DFT results

| formula | symmetry | case | method | remark | result | experiment |
|---|---|---|---|---|---|---|
| CIrS4 | No. 14 | - | PBEsol | - | shortest C–X distance (X in the first shell) 1.573 angstrom; longest C–neighbour distance in the first coordination sphere 1.573 angstrom | - |
| S4SnZr | - | isolated sheet | LDA | - | ionization energy 6.52 eV | - |
| CrN | No. 139 | - | PBE | - | length of lattice vector a 2.932 angstrom; c 4.119 angstrom; theoretical density 6.191 g/cm3; average nearest-neighbor distance 2.060 angstrom; shortest Cr–X distance (X in the first shell) 2.060 angstrom; longest Cr–neighbour distance in the first coordination sphere 2.073 angstrom | CrN (fcc, Fm-3m): density 6.14 g/cm³ |
| ordered W0.25Mo0.75SSe | No. 156 | uniaxially strained by +3% along [11-20] | PBE+D3(BJ) | - | length of lattice vector a 3.220 angstrom; c 24.74 angstrom; theoretical density 6.725 g/cm3; average nearest-neighbor distance 2.448 angstrom; shortest Mo–X distance (X in the first shell) 2.397 angstrom; longest Mo–neighbour distance in the first coordination sphere 2.538 angstrom | - |
| α-Ti | No. 194 | (0001) biaxial strain, ε = +1.6% | GFN1-xTB (tight binding) | - | lowest zone-center optical phonon frequency (negative if imaginary) 154.7 cm-1 | - |
| CdHgSTe | P3m1 | +2% biaxial strain in the (0001) plane, other dimensions held | HSE06 | - | calculated E_gap 0.00 eV | - |
| nevskite (BiSe) | - | (0001) biaxial strain, ε = +0.5% | r2SCAN+D3(BJ) | - | length of lattice vector a 4.235 angstrom; c 23.22 angstrom; theoretical density 7.952 g/cm3; average nearest-neighbor distance 2.928 angstrom; shortest Se–X distance (X in the first shell) 2.863 angstrom; longest Se–neighbour distance in the first coordination sphere 3.100 angstrom | unstrained BiSe (P-3m1): a = 5.99 Å (298 K); unstrained BiSe (hexagonal, P-3m1): density 8.4 g/cm³ |
| CoNi2 | No. 164 | [1-100], [0001] shear strain component = +4.5% | r2SCAN | - | electronic DOS in a window of about ±0.2 eV centered on the Fermi energy 1.009 states/eV per atom; mean Fermi velocity ⟨vF⟩ 3.578 10⁵ m/s; spin polarization near EF -72.81 %; maximum site-projected spin moment 1.917 Bohr magnetons; E(ε) − E(0) 4.694 meV atom⁻¹; tangential stress 3.079 GPa | - |
| Cd2Zn3S3Se2 | R3m | - | PET-MAD-S 1.6 (machine-learned potential) | - | compression modulus 61 GPa | - |
| hexagonal La2O3 | No. 164 | - | PET-OMat-S (machine-learned potential) | - | mean atomic volume 16.6 Å3/atom | La2O3 (Ia-3): volume 18.62 Å³/atom (diffraction) |
| ordered HgS0.25Se0.25Te0.5 | No. 156 | - | PBEsol | - | mean atomic volume 30.8 Å3/atom | - |
| BiInSe3 | - | isolated sheet, +0.8% equibiaxial in-plane strain | HSE06@PBE | - | calculated smallest direct gap 1.900 eV | - |
| ordered Ge2.5Si0.5N4 | No. 166 | (11-20) biaxial strain, ε = +0.75% | PBE | - | strain perpendicular to the (11-20) plane -0.286 % | - |
| Cu3Ni2 | No. 12 | (001) biaxial strain, ε = +2% | SCAN | doubtful | electronic DOS in a window of about ±0.2 eV centered on the Fermi energy 0.743 states/eV per atom | - |
| TaSbO5 | Cmmm | - | PBE0@PBE | - | calculated E_gap 3.37 eV | - |
| Mg2PbSeTe2 | No. 44 | - | MACE-MPA-0 (machine-learned potential) | - | mean atomic volume 36.5 Å3/atom | - |